PBEsol gives tetragonal AgCdMgSc3 (space group I4/mmm, no. 139) (+1% biaxial strain in the (110) plane) a volume per atom of 21.0 Å3/atom.
rev-vdW-DF2 gives trigonal S2Se4Ti2W (space group P3m1, no. 156) (-3% biaxial strain in the (0001) plane) a volume per atom of 20.1 Å3/atom.
PBEsol gives rhombohedral caesium tribromide (CsBr3) (space group R-3m, no. 166) a volume per atom of 56.7 Å3/atom.
PBEsol predicts that La2Si2O7 (space group C2/m) has a volume per atom of 14.7 Å3/atom. Experimentally, La2Si2O7 (P-1) has a volume of 13.17 Å³/atom (diffraction).
HSE06+D3 predicts that C2F3N (space group Cmc21) (at 3 GPa) has a volume per atom of 12.1 Å3/atom.
MACE-MPA-0 (machine-learned potential) gives WMo2Ni (space group P4/mmm) a volume per atom of 14.5 Å3/atom.
MACE-MPA-0 (machine-learned potential) predicts that monoclinic CoCu3Fe2 (space group Pm, no. 6) (at 6 GPa) (remark: doubtful) has a volume per atom of 11.3 Å3/atom.
r²SCAN predicts that Fr3RbCu4 (space group Pmmm) (-0.5% biaxial strain in the (001) plane) has a volume per atom of 39.7 Å3/atom.
PET-OMat-S (machine-learned potential) predicts that trigonal Au4CoCu3 (space group P3m1, no. 156) has a volume per atom of 15.1 Å3/atom.
EAM (force field) gives orthorhombic CoNiZr2 (space group Amm2, no. 38) (-2% uniaxial strain along [001]) (remark: doubtful: it relaxed to a cell whose proportions differ from the given one's by over 8%) a volume per atom of 15.9 Å3/atom.
PBEsol predicts that orthorhombic Pb3Se4 (space group Pbam, no. 55) (remark: doubtful: it relaxed to a cell whose proportions differ from the given one's by over 8%) has a volume per atom of 28.0 Å3/atom.
LDA gives trigonal HfS2SnTe2 (space group P-3m1, no. 164) a volume per atom of 24.2 Å3/atom.